C3NbTaW [P3m1, trigonal], -1% isotropic strain within the (0001) plane
functional: PET-OMat-S (machine-learned potential)
atomic volume: 10.9 Å^3/atom

Co2NiSi3Ta3 [P3m1, trigonal]
functional: PBE
atomic volume: 15.2 Å^3/atom

Pb3GeSn2 [I-4m2], at 3 GPa
functional: PBE+D3(BJ)
atomic volume: 34.1 Å^3/atom

LaLuO3 [P21/m, monoclinic], -1.2% isotropic strain within the (100) plane
functional: PBEsol
atomic volume: 14.0 Å^3/atom

18R-SZn, +0.5% [0001] uniaxial strain
functional: PET-MAD-S 1.6 (machine-learned potential)
atomic volume: 19.6 Å^3/atom
measured: unstrained SZn (4-layer polytype, P63mc): volume = 19.81 Å³/atom (diffraction)

GeSiO4 [P321]
functional: PBE
atomic volume: 17.3 Å^3/atom

AgFe [Cmmm, orthorhombic]
functional: PBEsol
atomic volume: 14.3 Å^3/atom

AsGa2P [Cmm2, orthorhombic]
functional: GFN1-xTB (tight binding)
atomic volume: 23.2 Å^3/atom

CoFe3 [R-3m, rhombohedral]
functional: EAM (force field)
atomic volume: 11.6 Å^3/atom

Co6HfSi6Zr2 [C2/m, monoclinic]
functional: SevenNet-l3i5 (machine-learned potential)
atomic volume: 13.5 Å^3/atom

PtSi [Pmmn, orthorhombic]
functional: MACE-MPA-0 (machine-learned potential)
atomic volume: 14.4 Å^3/atom
measured: PtSi (Pnma): volume = 14.95 Å³/atom (diffraction)

TaWCrC [P-3m1], -2.4% uniaxial strain along [0001]
functional: LDA
atomic volume: 12.4 Å^3/atom

Zr2TiC3 [P-3m1]
functional: MACE-MPA-0 (machine-learned potential)
atomic volume: 12.3 Å^3/atom

NiO2 [Fd-3m, cubic]
functional: PBE
atomic volume: 10.6 Å^3/atom

Rh2Sb [Fm-3m, cubic]
functional: PBEsol
atomic volume: 17.7 Å^3/atom
measured: Rh2Sb (Pnma): volume = 15.89 Å³/atom (diffraction)

AgAuBr2 [R-3m, rhombohedral]
functional: r²SCAN
atomic volume: 24.0 Å^3/atom

GeMoSi3V [Amm2, orthorhombic]
functional: PBEsol
atomic volume: 13.3 Å^3/atom

In2Tl [P6/mmm, hexagonal]
functional: PET-OMAD-S (machine-learned potential)
atomic volume: 26.8 Å^3/atom

Ni2GeSi [Pmc21], -3.6% uniaxial strain along [100]
functional: PBEsol
atomic volume: 12.4 Å^3/atom

AuAgPb3 [C2], -3% uniaxial strain along [001]
functional: PET-MAD-S 1.6 (machine-learned potential)
atomic volume: 26.6 Å^3/atom

B3C3Co23 [R3m, rhombohedral]
functional: PBE
atomic volume: 9.6 Å^3/atom

tetragonal scheelite INaO4
functional: optB88-vdW
atomic volume: 14.5 Å^3/atom
measured: volume = 14.18 Å³/atom (diffraction)

NbSe4W [P-6m2, hexagonal]
functional: rVV10
atomic volume: 22.1 Å^3/atom

rock-salt LaTe [Fm-3m, cubic]
functional: PBE
atomic volume: 34.1 Å^3/atom
measured: volume = 33.32 Å³/atom (diffraction)